DFT (PBE) predicts that a Mg-on-Tl substitution (MgTl) in lithium thallium telluride Li3TlTe3 (Pm-3m) (1 in 8) (remark: doubtful) has a DOS within ~0.4 eV of E_F of 0.419 states/eV per atom.
mBJ predicts that the scandium aluminum nitride ScAl5N6 (P31m) has an average electron effective mass of 1.64 m₀.
HSE06@PBE predicts that the (10-10) face of potassium silver bromide KAgBr2 (P-3m1) (14.7 Å film) has a theoretical lowest direct bandgap of 3.438 eV.
DFT (PBEsol) predicts that the (100) face of hafnium oxide HfO2 (P42/nmc) (5.4 Å film) has a conduction band minimum below the vacuum level of 2.28 eV. In the lab, HfO2 (phase not stated) shows an electron affinity of 2.7 eV.
DFT (PBE) predicts that a (100)-oriented film of Pt2GeSi (about 8 Å thick ({110} on the underlying tetragonal axes)) has a length of lattice vector a of 4.981 Å, a b of 5.049 Å, a nearest-neighbor distance averaged over all atoms of 2.473 Å and a vertical distance between the top and bottom atoms of 5.280 Å.
BLYP predicts that Bi3SbSn4O14 (R-3m) has a harmonic mean of the directional hole effective masses of 4.259 m₀.
DFT (PBE) gives Te5Se3 (Pm-3m) a DOS within ~0.4 eV of E_F of 0.559 states/eV per atom.
MACE-MPA-0 (machine-learned potential) gives the lithium barium palladium hydride LiBaPdH3 (P63/mmc) a bulk modulus B of 44 GPa.
DFT (PBEsol) gives InGaS2 (Pmn21) an enthalpy of formation of -0.55 eV atom⁻¹.
DFT (PBEsol) gives a 2D form of indium gallium selenide InGaSe2 an average in-plane Young's modulus of the sheet of 59.01 N/m.
DFT (PBE) gives orthorhombic MgSiN2(100) surface (5.3 Å film) a conduction band minimum below the vacuum level of 2.52 eV.
DFT (PBE) gives the (100) face of barium copper nickel arsenide BaCuNiAs2 (I-4m2) (6.3 Å film) a work function Φ of 3.57 eV.
DFT (PBEsol) predicts that the cadmium chromium selenide CdCr2Se4 (I41/amd) has a theoretical gap between the highest occupied and lowest unoccupied levels of 0.153 eV.
DFT (PBE) gives the titanium platinum silicide TiPtSi2 (Pm) a DOS within ~0.4 eV of E_F of 0.586 states/eV per atom.
vdW-DF predicts that Li4Sc2BiSbS8 (P-1) has a harmonic mean of the directional hole effective masses of 0.578 m₀ and an energy relative to the composition-weighted average of Li2ScBiS4 and Li2ScSbS4 in their C2/m forms of 0.640 meV per atom.
DFT-LDA gives Mg4SSe3(11-20) surface (P-6m2) (6.7 Å film) (remark: doubtful: it includes the strain energy of another functional's geometry) a surface formation energy of 0.56 J/m2.
PET-OMat-S (machine-learned potential) predicts that the neutral N vacancy (VN) (next to 4 Al) in indium gallium aluminum nitride In3GaAl2N6 (P3m1) (36-atom cell, from the pure elements) has a ΔE_f of 4.02 eV.
DFT (PBEsol) predicts that Si5Ge2CSn2 (Imm2) (remark: doubtful: the cell and its end members may not have kept one structure) has an energy relative to the composition-weighted average of Si5Ge3Sn2 and Si5C3Sn2 in their Imm2 forms of 2.378 meV per atom.
DFT (PBE) predicts that bcc In has a DOS within ~0.4 eV of E_F of 0.483 states/eV per atom, a directionally averaged bare plasma frequency of 9.899 eV and a ρ_0λ averaged over transport directions of 7.504 10⁻¹⁶ Ω m². Experiment gives In (I4/mmm) a plasma energy of 10.9 eV (unrestricted Drude plus two-Lorentz fit).
DFT (PBE) predicts that the neutral Cd vacancy (VCd) in CdZnSeTe (P3m1) (36-atom cell, from the pure elements) (remark: doubtful: it includes the strain energy of another functional's geometry) has a ΔE_f of 2.26 eV.
DFT (PBE) gives the (11-20) surface of AlBN2 (R3m) (5.7 Å film) a theoretical lowest direct bandgap of 2.506 eV.
PET-OMat-S (machine-learned potential) predicts that Hg3STe2 (P3m1) has a volume of 33.6 Å³/atom.
DFT-LDA gives cotunnite-type CaH2(010) surface (Pnma) (8.8 Å film) (remark: doubtful: it includes the strain energy of another functional's geometry) a surface formation energy of 0.86 J/m2.
r2SCAN meta-GGA gives a N-on-O substitution (NO) (2-fold site) in gold oxide Au2O3 (Fdd2) (16.7% N) a net spin magnetisation per cell of 1 μ_B and a largest on-site spin moment of 0.654 μ_B.
RPBE gives a Sc-on-W substitution (ScW) in a sheet of tungsten telluride WTe2 (1 in 12) a theoretical widest band gap in the vicinity of the Fermi level of 0.615 eV and a theoretical gap between the highest occupied and lowest unoccupied levels of 0.000 eV.
DFT (PBE) predicts that As substituting for S (site 3 of 3) in a sheet of Hf4ZrS10 (5% As) (remark: doubtful) has a net spin magnetisation per cell of 0.333 μ_B and a largest on-site spin moment of 0.162 μ_B.
r2SCAN+D3(BJ) gives Si substituting for N in InBNSb (P3m1) (under -1.2% of biaxial strain in the (0001) plane (on the ordered crystal's own axes), 25% Si) a DOS within ~0.4 eV of E_F of 0.150 states/eV per atom.
DFT (PBE) gives the (10-10) surface of TiS (P63/mmc) (5.6 Å film) a work function Φ of 3.81 eV.
DFT (PBEsol) predicts that half-Heusler TaFeSb(110) surface (6.2 Å film) has a theoretical bandgap energy of 0.00 eV. When bulk TaFeSb (F-43m) is measured, the band gap is 0.53 eV (room-temperature FTIR reflectance).
DFT (PBEsol) gives cementite-type Pd3P an enthalpy of formation of -0.52 eV atom⁻¹.
SevenNet-l3i5 (machine-learned potential) predicts that the indium gallium nitride In3GaN4 (P-43m) has a shear sound speed (polycrystalline) of 2.935 km s⁻¹ and a θ_D from elastic constants of 397.4 K.
PBEsol+D3(BJ) gives intermetallic RbNa (Pm-3m) a volume of 53.6 Å³/atom.